First-principles data

In₂GaAl₂P₅ (space group Cm); r²SCAN; lattice parameter a: 6.904 Å; b-axis length: 3.986 Å; lattice parameter c: 16.47 Å
Li2TaNbO6 (space group C2); GGA-PBE; lattice parameter a: 5.094 Å; b-axis length: 9.715 Å; lattice parameter c: 5.144 Å; density: 5.092 g/cm³; mean nearest-neighbour distance: 1.982 Å; ∠(a, c) of the conventional cell: 100.5 deg
Cu2GaAlO4 (space group P-3m1), Zn substituting for Cu, under -3% of biaxial strain in the (0001) plane, 1 in 8; GGA-PBEsol; lattice parameter a: 2.824 Å; lattice parameter c: 11.60 Å; average distance from the impurity site to the 2 nearest atoms: 1.948 Å; relative change in mean atomic volume: 0.892 %
scheelite LuVO₄; GGA-PBE; lattice parameter a: 5.023 Å; lattice parameter c: 11.14 Å
W₃AlC₂ (space group P6₃/mmc); DFT-LDA; lattice parameter a: 3.031 Å; lattice parameter c: 18.38 Å
In, (111) surface slab, film thickness ~9 Å; GGA-PBE; lattice parameter a: 5.394 Å; mean nearest-neighbour distance: 3.236 Å; thickness between the outermost atoms: 7.326 Å
Ge2Sn (space group P3m1); GGA-PBE; lattice parameter a: 4.265 Å; lattice parameter c: 21.23 Å
In₂Ga₂PAs₃ (space group R3m); DFT-LDA; lattice parameter a: 4.077 Å; lattice parameter c: 40.20 Å; density: 5.378 g/cm³; mean nearest-neighbour distance: 2.462 Å; minimum nearest-neighbour distance: 2.421 Å
Ta₂Nb₄C₃ (space group Cm); DFT-LDA; lattice parameter a: 11.18 Å; b-axis length: 3.086 Å; lattice parameter c: 7.261 Å
Na₄CaCS (space group P6̄m2), P(S), 1 of 4 replaced; GGA-PBEsol; lattice parameter a: 4.478 Å; lattice parameter c: 8.733 Å; average distance from the impurity site to the 8 nearest atoms: 2.854 Å; relative change in mean atomic volume: 0.754 %
MoVSe4 (space group P-6m2), Bi substituting for Mo, 1 in 4; PBE+D3(BJ); lattice parameter a: 3.390 Å; lattice parameter c: 12.30 Å; average distance from the impurity site to the 6 nearest atoms: 2.771 Å; relative change in mean atomic volume: 4.806 %
Cu, Mn(Cu), 1 of 27 replaced; GGA-PBE; lattice parameter a: 3.642 Å; average distance from the impurity site to the 12 nearest atoms: 2.585 Å; relative change in mean atomic volume: 0.827 %
Ta₂O₅ (space group Cmmm), Hf(Ta), 1 of 8 replaced; GGA-PBEsol; lattice parameter a: 3.862 Å; b-axis length: 13.07 Å; lattice parameter c: 3.880 Å; average distance from the impurity site to the 6 nearest atoms: 2.060 Å; relative change in mean atomic volume: 1.202 %
NiCuAl₃ (space group P3̄m1); r²SCAN; lattice parameter a: 4.061 Å; lattice parameter c: 9.781 Å; density: 4.829 g/cm³; mean nearest-neighbour distance: 2.407 Å; minimum nearest-neighbour distance: 2.369 Å
Sn₃Ge₃N₈ (space group Imm2), Sb(Ge) (4-fold site), 1 of 6 replaced; GGA-PBEsol; lattice parameter a: 6.131 Å; b-axis length: 6.270 Å; lattice parameter c: 8.727 Å; average distance from the impurity site to the 4 nearest atoms: 2.118 Å; relative change in mean atomic volume: 3.205 %
Ru2CoSn (space group Fm-3m), Mo substituting for Ru, 1 in 16; GGA-PBE (remark: doubtful); lattice parameter a: 6.202 Å; average distance from the impurity site to the 8 nearest atoms: 2.702 Å; relative change in mean atomic volume: 0.172 %
InNbSe2Te2 (space group P2/m); PBE+D3(BJ); lattice parameter a: 6.107 Å; b-axis length: 3.675 Å; lattice parameter c: 6.979 Å; ∠(a, c) of the conventional cell: 92.49 deg
Sr₂RuSnO₆ (space group I4/m), N(O) (4-fold site), 8.33% N-doped; GGA-PBE (remark: not the ground state); lattice parameter a: 5.673 Å; lattice parameter c: 8.232 Å; average distance from the impurity site to the 2 nearest atoms: 1.980 Å; relative change in mean atomic volume: 0.365 %
4H-Ge; GGA-PBEsol; lattice parameter a: 4.020 Å; lattice parameter c: 13.15 Å [expt.: a = 3.99, c = 13.107 Å (4-layer polytype, powder X-ray diffraction refinement)]
HfTi₂N₃ (space group P3̄m1), Zr(Ti), 1 of 8 replaced; GGA-PBEsol; lattice parameter a: 3.083 Å; lattice parameter c: 7.472 Å; average distance from the impurity site to the 6 nearest atoms: 2.209 Å; relative change in mean atomic volume: 2.271 %
W₃Mo₂ (space group I4/mmm); GGA-PBEsol; lattice parameter a: 3.144 Å; lattice parameter c: 15.72 Å; density: 15.88 g/cm³; mean nearest-neighbour distance: 2.721 Å; minimum nearest-neighbour distance: 2.716 Å
Cs₂SnBrClI₄ (space group I4mm); r²SCAN; lattice parameter a: 8.229 Å; lattice parameter c: 11.36 Å
La₂Y₂Lu₂O₉ (space group P3m1), F(O) (next to 3 La and 1 Lu), 1 of 27 replaced; GGA-PBE; lattice parameter a: 3.740 Å; lattice parameter c: 18.03 Å; average distance from the impurity site to the 4 nearest atoms: 2.388 Å; relative change in mean atomic volume: 0.659 %
Ge₃Si₅ (space group Pm); GGA-PBE; lattice parameter a: 6.820 Å; b-axis length: 3.950 Å; lattice parameter c: 6.826 Å